First-principles data

Task: estimate the r2SCANh result for theta-copper dialuminide.
Answer: volume 14.4 Å³ per atom
As measured, it has a volume of 14.96 Å³/atom (diffraction).

Q: What does r2SCAN+D3 give for Ca2CuO3 (dicalcium cuprate) (space group Immm)?
A: The volume is 12.2 Å³ per atom.
Measurements on Ca2CuO3 (Immm) find a volume of 12.56 Å³/atom (diffraction).

Task: estimate the vdW-DF2 result for Ba3P3O10Cl (space group Pca21).
Answer: volume 17.7 Å³ per atom
Measurements on Ba3P3O10Cl (Pca21) find a volume of 16.64 Å³/atom (293 K, diffraction).

Task: estimate the DFT (LDA) result for hexagonal niobium disilicide.
Answer: volume 14.2 Å³ per atom
Experiment gives NbSi2 (P6222) a volume of 14.60 Å³/atom (diffraction).

Task: estimate the RPBE result for C15 Fe2Zr.
Answer: volume 14.9 Å³ per atom
As measured, it has a volume of 14.83 Å³/atom (diffraction).

Q: What does r2SCANh give for alpha-GeTe (space group R3m)?
A: The volume is 28.1 Å³ per atom.
Experiment gives GeTe (Fm-3m) a volume of 27.16 Å³/atom (diffraction).

Q: What does r2SCAN+D3 give for Sr4V2O21Se6 (space group Fdd2)?
A: The volume is 14.6 Å³ per atom.
As measured, it has a volume of 14.90 Å³/atom (296 K, diffraction).

Q: What does vdW-DF3-opt2 give for defect chalcopyrite zinc thiogallate?
A: The volume is 20.7 Å³ per atom.

Q: What does rVV10 give for monoclinic cadmium metasilicate?
A: The volume is 13.2 Å³ per atom.
In experiments on it, the volume is 12.62 Å³/atom (293 K, diffraction).

Task: estimate the B3LYP result for ThO2 (space group Fm-3m).
Answer: volume 15.0 Å³ per atom
In experiments on it, the volume is 14.63 Å³/atom (diffraction).

Task: estimate the DFT-r2SCAN result for monazite-type lanthanum vanadate.
Answer: volume 14.0 Å³ per atom
Experiment gives LaVO4 (P21/c) a volume of 13.91 Å³/atom (diffraction).

Q: What does rVV10 give for alamosite (lead metasilicate)?
A: The volume is 15.2 Å³ per atom.
Experimentally, it has a volume of 14.79 Å³/atom (diffraction).